{"compound": "GaAs", "space_group": "P6_3/mmc, No. 194", "system": "at the lattice parameters of AlAs", "method": "GFN1-xTB (tight binding)", "remark": "doubtful: it relaxed to a cell whose proportions differ from the given one's by over 8%", "C44 [GPa]": 44.18, "ν (Hill average)": 0.389, "longitudinal sound velocity vl (polycrystalline) [km s⁻¹]": 4.931, "transverse wave speed cT in a polycrystalline solid [km s⁻¹]": 2.105, "Debye temperature (elastic) [K]": 277.0, "lab value": "unstrained GaAs (F-43m): Poisson's ratio 0.244 (isotropic average of measured elastic constants), longitudinal speed of sound 5.2 km/s (293 K), transverse speed of sound 3.35 km/s (300 K); unstrained GaAs (cubic, F-43m): Debye temperature 345 K (300 K)"}
{"compound": "B2 RuTi", "space_group": "Pm-3m, No. 221", "system": "[111] axis strained uniaxially by -0.5%", "method": "TPSS", "calculated bandgap [eV]": 0.00, "lab value": "unstrained RuTi (B2, Pm-3m): band gap 0 eV (a metal, no gap)"}